First-principles data

| crystal | space group | system | expt. | method | remark | result |
|---|---|---|---|---|---|---|
| Heusler Co2FeGe | Fm-3m | (110) surface | - | RPBE | on (110), C next to Co and Fe, O to Co, Fe and Ge | RPBE dissociative adsorption energy of CO (adjacent fragments) -0.32 eV |
| CuAl5S8 | F-43m | (210) surface | - | r²SCAN | - | surface formation energy 0.65 J m⁻² |
| Ba2BiInSe5 | Cmc21 | - | - | r²SCAN+rVV10 | - | E_form -1.45 eV atom⁻¹ |
| PbSi29N40 | Pm | - | - | r²SCAN | - | G 123 GPa; Young's modulus E 316 GPa |
| X2-scandium monosilicate | C2/c | nickel interstitial | - | the study of a defect (r²SCAN, against HSE06's band edges) | - | formation energy of the defect with the Fermi level at mid-gap, under growth conditions that favour it 2.19 eV; interstitial E_f at EF = Eg/2 (elemental chemical potential) 2.19 eV |
| Bi3AsTe2 | C2/c | neutral vacancy on the tellurium sublattice | - | r²SCAN+rVV10 | - | net magnetic moment of the vacancy supercell relative to the pristine supercell 0.00 Bohr magnetons |
| La2Ni3 | Cmce | - | - | r²SCAN+rVV10, for its lowest face | - | γs 1.01 J m⁻²; workfunction ϕ 2.71 eV |
| Te2SO7 | Pmn21 | - | - | r²SCAN+D4 | - | E_form -1.25 eV atom⁻¹ |
| Y6Bi17FeO36 | P1 | - | - | r²SCAN | the magnetic order is undecided | net magnetization 0.08 μB per atom |
| ordered Hg0.6Cd0.4 | Fdd2 | - | - | r²SCAN+rVV10 | - | E_form 0.01 eV atom⁻¹ |
| Zr2Cu | C2/m | - | Zr2Cu (I4/mmm): formation enthalpy = -32.85 kJ/mol (high-temperature calorimetry) | r²SCAN | - | E_form -0.08 eV atom⁻¹ |
| Pb8PdSn7Te16 | Cm | - | - | r²SCAN | - | E_form -0.34 eV atom⁻¹ |
| CuHf6N4 | P-3m1 | - | - | r²SCAN | - | net magnetization 0.00 μB per atom |
| AlTe (aluminium monotelluride) | P63/mmc | - | - | r²SCAN+rVV10 | - | bulk modulus B0 25 GPa |
| GeAsTe2(101) surface | P4/mmm | - | - | r²SCAN+rVV10 | - | surface formation energy 0.24 J m⁻² |
| Hf3Ge(110) surface | P42/n | - | - | the study of adsorption in BEEF-vdW (on RPBE's structures) | - | Bayesian error estimate σ for the adsorption energy of hydrogen (BEEF-vdW) 0.09 eV |